First-principles data

formula; symmetry; theory; remark; result
La2Pd4ZnSb3; P-4m2; r²SCAN; -; "plasma frequency 3.86 eV; rms Fermi velocity 5.38 ×10⁵ m/s; resistivity times mean free path 18.6 ×10⁻¹⁶ Ω m²; lowest plasma frequency 3.01 eV; highest plasma frequency 4.22 eV; resistivity times mean free path along best axis 15.3 ×10⁻¹⁶ Ω m²"
rhombohedral LaPd4Ga2Al; R-3m, rhombohedral; r²SCAN; -; "plasma frequency 5.30 eV; rms Fermi velocity 6.21 ×10⁵ m/s; resistivity times mean free path 11.7 ×10⁻¹⁶ Ω m²; lowest plasma frequency 3.75 eV; highest plasma frequency 5.92 eV; resistivity times mean free path along best axis 9.33 ×10⁻¹⁶ Ω m²"
tetragonal BaAl2S4; P4/nbm, tetragonal; r²SCAN+rVV10; -; "bulk over shear modulus 1.73; longitudinal sound speed 4.75 km/s; transverse sound speed 2.71 km/s; mean sound speed 3.02 km/s; Debye temperature 306 K; minimum lattice thermal conductivity 0.66 W/(m K)"
monazite-type CePO4; -; r²SCAN+U; One compound that might be among its lowest competing phases, Ce16O27 (from the Materials Project, space group P1, with 86 atoms in its primitive cell), went uncalculated, so the energy above the hull may be too low; energy above hull 0.0 meV/atom
orthorhombic YMg2Ni; Cmcm, orthorhombic; r²SCAN; -; "states at the Fermi level per eV per atom of its element (Y 4d) 0.97; states at the Fermi level per eV per atom of its element (Ni 3d) 0.39"
RbBiNb2O7; Pmc21; r²SCAN; -; "energy above hull 0.0 meV/atom; cohesive energy 5.75 eV/atom; density 5.91 g/cm³; formation energy with spin-orbit coupling -2.453 eV/atom"
monoclinic Li4TlBiO6; C2, monoclinic; r²SCAN; -; "nearest neighbours (Bi–O) 2.10 Å; nearest neighbours (Li–O) 2.10 Å; nearest neighbours (Tl–O) 2.26 Å"
cubic Laves phase NaPt2; -; r²SCAN; -; "nearest neighbours (Pt–Pt) 2.65 Å; nearest neighbours (Na–Pt) 3.11 Å"
triclinic C18H18SiSn; P-1, triclinic; r²SCAN+rVV10; -; energy of formation 0.06 eV/atom
orthorhombic YRhSi2; Cmcm, orthorhombic; r²SCAN; -; "reflectance (450 nm) 43 %; reflectance (550 nm) 47 %; reflectance (633 nm) 50 %; reflectance (650 nm) 51 %"
triclinic Sc3MoMn8; P1, triclinic; r²SCAN; -; states at the Fermi level 0.78 per eV per atom
tetragonal HfP2; P4/nmm, tetragonal; r²SCAN; -; "electrons per atom (filled shells, Hf 5d) 3.1; band centre from the Fermi level (filled shells, Hf 5d) -3.77 eV; electrons per atom (filled shells, P 3p) 3.5; band centre from the Fermi level (filled shells, P 3p) -3.80 eV"
orthorhombic LaCo2SiC; Cmcm, orthorhombic; r²SCAN; metallic, and in good metals electrons carry most of the heat; "bulk over shear modulus 1.66; longitudinal sound speed 6.01 km/s; transverse sound speed 3.47 km/s; mean sound speed 3.86 km/s; Debye temperature 474 K; minimum lattice thermal conductivity 1.2 W/(m K)"
orthorhombic Cr3Rh3Ir2; Immm, orthorhombic; r²SCAN; -; "unscreened plasma energy of free electrons 4.66 eV; least unscreened plasma energy over polarisations 3.77 eV; plasmonic quality −ε1/ε2 at 633 nm 0.23; sunlight absorbed by an opaque piece 31 %; daylight through a 10 nm film 12 %; width of hyperbolic range 0.00 eV"
trigonal SnVCl6; P-31c, trigonal; r²SCAN+U+rVV10 shifted to the HSE06 gap; -; "refractive index at 589 nm (across c) 2.70; refractive index at 589 nm (along c) 1.90"
Tl2USbTe4; P2/m; HSE06; -; calculated band gap 0.61 eV
tetragonal CoPt12In3; P4/mmm, tetragonal; r²SCAN; -; "mean Bader basin volume (Co) 9.8 Å³; mean Bader basin volume (Pt) 17.0 Å³; mean Bader basin volume (In) 12.7 Å³"
tetragonal CrPdAl2; P4/mmm, tetragonal; r²SCAN; -; "permittivity at 633 nm (ε1) 7.3; permittivity at 633 nm (ε2) 16"
monoclinic BaCu(SeO3)2; C2/c, monoclinic; r²SCAN; -; mean electron mass 28.00 m_e
orthorhombic BaSr2ZrO5; Immm, orthorhombic; r²SCAN; -; "hole mass (along b) 1.1 m_e; hole mass (along a) 13 m_e; hole mass (along c) 17 m_e"
Cs2CaRuH6; P-3m1; r²SCAN; -; mean electron mass 0.62 m_e
triclinic C16H15N3O5; P-1, triclinic; r²SCAN+rVV10; -; "energy above hull 320 meV/atom; cohesive energy 4.97 eV/atom; density 1.49 g/cm³"
monoclinic PuZrF7; P2_1, monoclinic; r²SCAN+U; -; "field gradient Vzz (Zr) 1.44 ×10²¹ V/m²; field gradient's asymmetry (Zr) 0.78; quadrupole coupling size (Zr) 6.12 MHz; highest NQR line (Zr) 1.68 MHz"
orthorhombic TaBr2F2; Immm, orthorhombic; r²SCAN+rVV10; -; "nearest neighbours (Ta–F) 1.88 Å; nearest neighbours (Ta–Br) 2.56 Å"